Benchmark for C7H12N2O2 (P-1)

Volume
- calculated, r2SCAN+rVV10: 7.92 Å³/atom
- lab: 8.29 Å³/atom (100 K, diffraction)